GeSe2, sheet; PBEsol; electron affinity 4.44 eV
monoclinic AlGaO$_3$(100) slab (space group C2/m, no. 12), t$_{film}$ = 5.9 Å; HSE06@PBE; electron affinity 3.55 eV
ordered Ge$_{0.5}$Si$_{0.5}$O$_2$(010) slab (space group P2$_1$2$_1$2, no. 18), t$_{film}$ = 4.7 Å; HSE06@PBE; electron affinity 3.40 eV
Hf2ZrSeS5, sheet; PBEsol; electron affinity 5.21 eV
ordered GaTe$_{0.5}$Se$_{0.5}$ (space group R3m, no. 160), two-dimensional crystal, number of layers: 2; r²SCAN+D3(BJ) (remark: doubtful); electron affinity 3.66 eV
PbSeSnTe(11$\bar{2}$0) slab (space group R3m, no. 160), t$_{film}$ = 4.4 Å; PBEsol; electron affinity 3.62 eV
CuGaSTe(11$\bar{2}$0) slab (space group R3m, no. 160), t$_{film}$ = 6.0 Å; AM05; electron affinity 4.48 eV
ClTl(001) slab (space group Fm$\bar{3}$m, no. 225), t$_{film}$ = 16.3 Å; LAK; electron affinity 2.77 eV
Cu2InAlO4 (space group P-3m1), (11-20) surface, 6.2 Å film; PBE; electron affinity 4.27 eV
S$_5$TeW$_3$, neutral W-site vacancy (V$_{W}$) (next to 5 S and 1 Te) in a sheet, 27-atom supercell; PBE (remark: doubtful); electron affinity 4.77 eV
MoSBr (space group F-43m), (001) surface, 5.0 Å film; PBE; electron affinity 4.54 eV
rock-salt BrNa(001) slab, t$_{film}$ = 5.9 Å; r2SCAN; electron affinity 1.61 eV; vs measured: BrNa (Fm-3m): electron affinity 0.4 eV (experimental parameter quoted from the review by Poole et al.)
F$_2$N$_2$SiZr, thin film exposing the (010) face, around 7 Å in thickness, indices relative to the ordered structure's axes, outermost F exchanged for Br; r2SCAN; electron affinity 2.86 eV
ordered Sn$_{0.5}$Ge$_{0.5}$Se(11$\bar{2}$0) slab (space group R3m, no. 160), t$_{film}$ = 8.2 Å; r2SCAN; electron affinity 3.95 eV
GeSi$_3$Sn$_2$(11$\bar{2}$0) slab (space group P3m1, no. 156), film thickness: 6.1 Å, termination: H; WC; electron affinity 3.27 eV
Bi3SbSeTe5 (space group Cm), sheet, 2 layers; r²SCAN+D3(BJ) (remark: doubtful); electron affinity 4.23 eV
O$_5$Ta$_2$(010) slab (space group Cmmm, no. 65), t$_{film}$ = 19.7 Å; HSE06@PBE; electron affinity 3.98 eV; vs measured: O5Ta2 (phase not stated): electron affinity 3.3 eV
N$_5$Nb$_3$(001) slab (space group Cmcm, no. 63), t$_{film}$ = 10.3 Å; LDA; electron affinity 4.15 eV
GaInSe$_3$(11$\bar{2}$0) slab (space group R3c, no. 161), t$_{film}$ = 10.2 Å; r2SCAN; electron affinity 5.32 eV
HfO$_4$Sn(001) slab (space group P2$_1$/c, no. 14), t$_{film}$ = 5.4 Å; PBE0@PBE; electron affinity 3.78 eV
PbS$_2$Zn(11$\bar{2}$0) slab (space group R3m, no. 160), t$_{film}$ = 5.8 Å; PBEsol; electron affinity 3.70 eV
INa, thin film exposing the (110) face, ca. 11 Å thick, outermost sodium exchanged for silver; HSE06@PBE; electron affinity 4.10 eV
HfSi2C3 (space group Cmc21), (110) surface, 14.9 Å film; PBEsol; electron affinity 3.41 eV
SSeSn (space group P6$_3$mc, no. 186), two-dimensional crystal, number of layers: 2; PBE+D3(BJ) (remark: doubtful); electron affinity 5.53 eV
Sb$_2$Se$_2$SnTe$_2$ (space group R3m, no. 160), two-dimensional crystal, number of layers: 2; r²SCAN+rVV10 (remark: doubtful); electron affinity 5.06 eV
HfS$_2$, two-dimensional crystal; HSE06; electron affinity 4.89 eV
ordered Si$_{0.5}$Ge$_{0.5}$(010) slab (space group Ama2, no. 40), film thickness: 11.1 Å, termination: H; PBEsol; electron affinity 3.75 eV
ordered MoS$_{1.5}$Te$_{0.5}$ (space group Cm, no. 8), two-dimensional crystal, 1-layer-thick film; LDA; electron affinity 4.20 eV
CGeSi$_2$(100) slab (space group Pmn2$_1$, no. 31), t$_{film}$ = 6.7 Å; PBEsol; electron affinity 4.43 eV
orthorhombic InS (space group Pnnm), (001) surface, 3.9 Å film; PBE; electron affinity 4.50 eV
ordered Sn$_{0.5}$Ge$_{0.5}$Se$_2$, two-dimensional crystal; LDA; electron affinity 5.77 eV
BiSbSeTe$_2$ (space group P2$_1$/m, no. 11), two-dimensional crystal, 1-layer-thick film; PBE+D3(BJ); electron affinity 4.33 eV